Simulation summary

Q: What does LDA give for Ga2S2Te (Cc) (-3% uniaxial strain along [100])?
A: The E(ε) − E(0) is 4.669 meV per atom and the uniaxial stress (+ tensile, − compressive) is -2.068 GPa.

Q: What does r²SCAN give for MgZrNi2 (Fm-3m) (+0.75% shear strain between [001] and [110])?
A: The calculated band gap E$_g$ is 0.0 eV.

Q: What does PET-MAD-S 1.6+D3(BJ) (machine-learned potential) give for CdHg2Zn3S6 (P3m1)?
A: The Hill-averaged shear modulus G$_H$ is 20.67 GPa, the Young's modulus (Voigt–Reuss–Hill average) is 56.21 GPa, the second-order elastic constant C$_{11}$ is 94.89 GPa, the second-order elastic constant C$_{12}$ is 48.43 GPa, the second-order elastic constant C$_{13}$ is 47.58 GPa and the second-order elastic constant C$_{33}$ is 127.8 GPa.

Task: estimate the PBEsol result for YSc$_2$In$_2$N$_5$ (No. 166) (under biaxial strain of -2.25% in the (0001) plane).
Answer: lowest zone-center optical phonon frequency (negative if imaginary) 84.01 cm⁻¹, Tr(κ$_L$)/3 at 300 K 11.93 W/m-K, basal-plane (⊥ c) lattice thermal conductivity at T = 300 K 14.23 W/m-K, lattice contribution to the c-axis thermal conductivity at 300 K 7.323 W/m-K and average κ$_L$ at 300 K (isotopically pure) 11.94 W/m-K

Task: estimate the PBEsol result for GeSi6C (R3m) (at 5 GPa).
Answer: V/N 17 Å³/atom

Task: estimate the PET-MAD-S 1.6 (machine-learned potential) result for VTaRh$_6$ (No. 123).
Answer: second-order elastic constant C$_{44}$ 171.8 GPa, ν (Hill average) 0.253, v$_L$ (polycrystal) 5.772 km/s, polycrystalline transverse sound velocity 3.318 km/s and θ$_D$ from the mean sound velocity 455.7 K

Task: estimate the PET-OMat-S (machine-learned potential) result for MnAgZnIn (No. 99) (-0.75% uniaxial deformation along [110]) (remark: doubtful: it relaxed to a cell whose proportions differ from the given one's by over 8%; without LO-TO splitting).
Answer: highest phonon wavenumber at q = 0 (without LO–TO splitting) 200 cm⁻¹

Q: What does AM05 give for CsCl-type PdLi (Pm-3m)?
A: The V/N is 13 Å³/atom.
In experiments on it, the volume is 13.31 Å³/atom (diffraction).